CoSnF6 (R-3) was studied in MS0, where its maximum spin magnetic moment on a single atom equals 2.789 μB.
ordered Sn₀.₅Ge₀.₅O (P4mm, No. 99) (-1.5% biaxial strain in the (001) plane) was studied in HSE06, where its calculated VBM–CBM gap equals 1.25 eV.
Within r2SCAN, CaBaB₂O₅ (C2, No. 5) is found to have a conduction-band effective mass of 0.64 m₀.
Within SevenNet-0 (machine-learned potential), MnIrV (P6₃/mmc, No. 194) is found to have a formation energy of -0.30 eV atom⁻¹.
Within HSE06, ZnCdAt4 (P2221) (+3.6% shear strain between [010] and [001]) is found to have a calculated min. direct gap of 2.637 eV, an E_strain of 1.234 meV atom⁻¹ and a τ_shear of 0.241 GPa.
ordered ZnS₀.₆Te₀.₄ (I4̄m2, No. 119) was studied in HSE06, where its calculated min. direct gap equals 2.106 eV.
CrSn2 (P6222) was studied in TASK (remark: not the ground state), where its electronic DOS in a window of about ±0.2 eV centered on the Fermi energy equals 0.474 states/eV per atom, its electron spin polarization in an energy window around EF equals 16.08 % and its maximum spin magnetic moment on a single atom equals 4.177 μB.
Sc₂AsO₂ (I4/mmm, No. 139) was studied in PBEsol, where its softest optical mode frequency at q = 0 (negative if unstable) equals 60.31 cm^-1.
Within r2SCAN, La3CaMg2 (P4/mmm) is found to have a formation energy of -0.07 eV atom⁻¹.
SnZrCa₂N₄ (P2/m, No. 10) was studied in PBEsol, where its hole eff. mass (directional harmonic avg.) equals 0.376 m₀, its G_VRH equals 108.3 GPa, its Hill Young's modulus EH equals 265.1 GPa, its νH equals 0.224 and its longitudinal sound velocity vl (polycrystalline) equals 7.433 km s⁻¹.
LaHI2 (P63/mmc) was studied in optB88-vdW, where its bulk modulus equals 24 GPa.
ordered Si₀.₅Ge₀.₃Sn₀.₂ (R3m, No. 160) was studied in PBEsol, where its atomic volume equals 23.5 Å³/atom.
Within HISS, rock-salt CdS (Fm-3m) (-1% biaxial strain in the (110) plane) is found to have an atomic volume of 19.8 Å³/atom. Experimentally, unstrained CdS (F-43m) has a volume of 24.81 Å³/atom (diffraction).
Within HSE06, NiZrGe₂ (P4/nmm, No. 129) is found to have a formation energy of -0.62 eV atom⁻¹.
ZnPtTi₄ (Cmmm, No. 65) was studied in PBEsol, where its formation energy equals -0.44 eV atom⁻¹.
ordered In₀.₂₅Ga₀.₇₅P₀.₂₅Sb₀.₇₅ (P3m1, No. 156) (on the lattice of InGa3PAs3) was studied in MS-B86bl, where its electronic DOS in a window of about ±0.2 eV centered on the Fermi energy equals 0.125 states/eV per atom.
La4Te2Se2HF3 (Cm) was studied in r2SCAN, where its conduction-band effective mass equals 0.36 m₀.
Within PET-OMat-S (machine-learned potential), Hf4AuSnN2 (P-6m2) (remark: without LO-TO splitting) is found to have an ω_max(Γ) of 499 cm^-1.
MgCN2 (P63/mmc) was studied in LDA, where its calculated min. direct gap equals 3.879 eV.
WPt (P-1) was studied in EAM (force field) (remark: doubtful), where its bulk modulus equals 164 GPa.
Within RS-DDH, Al₂GaBP₄ (Pmm2, No. 25) (at 4.5 GPa) is found to have a calculated VBM–CBM gap of 1.49 eV.
PbHf (Cmcm, No. 63) was studied in PBEsol, where its atomic volume equals 23.8 Å³/atom.
Within HSE06, ordered Hf₀.₇₅Ti₀.₂₅RhP (P4̄3m, No. 215) (remark: without LO-TO splitting) is found to have an ω_max(Γ) of 324 cm^-1.
Within MS2, BiRb₂Cs (Fm3̄m, No. 225) is found to have a formation energy of -0.34 eV atom⁻¹.
Within PBEsol, Li2AgZn (P4/mmm) (at 6 GPa) (remark: without LO-TO splitting) is found to have an ω_max(Γ) of 462 cm^-1.
MnFrBr₂Cl (Cmcm, No. 63) was studied in DD-PBE0 (remark: not the ground state), where its calculated VBM–CBM gap equals 5.39 eV.
ilmenite TiSnO₃ was studied in PBEsol, where its G_VRH equals 25.05 GPa, its Hill Young's modulus EH equals 61.48 GPa, its elastic stiffness constant C11 equals 172.4 GPa, its elastic stiffness constant C12 equals 55.46 GPa and its elastic stiffness constant C13 equals 8.55 GPa.
Within r2SCAN, ZnRu₂Y₂ (Immm, No. 71) (+3.6% shear strain between [010] and [100]) is found to have an avg. NN distance rNN of 2.674 Å, a distance from zinc to the closest atom in its first coordination shell of 2.612 Å and a largest Zn–ligand distance in the first coordination shell of 2.660 Å.
Within PBEsol, Cd₂MgTe₃ (Cmc2₁, No. 36) is found to have a calculated VBM–CBM gap of 1.26 eV.
Within PET-OMAD-S (machine-learned potential), Au₃Na₂KSbP (R3m, No. 160) (remark: without LO-TO splitting) is found to have an ω_max(Γ) of 326 cm^-1.
Within PET-OMat-S+D3(BJ) (machine-learned potential), BiSb₃SeTe₅ (Pm, No. 6) is found to have a formation energy of -0.18 eV atom⁻¹.
Within HSE06, TlK₂Cl₃ (Immm, No. 71) (+1.5% biaxial strain in the (100) plane) (remark: without LO-TO splitting) is found to have an ω_max(Γ) of 134 cm^-1.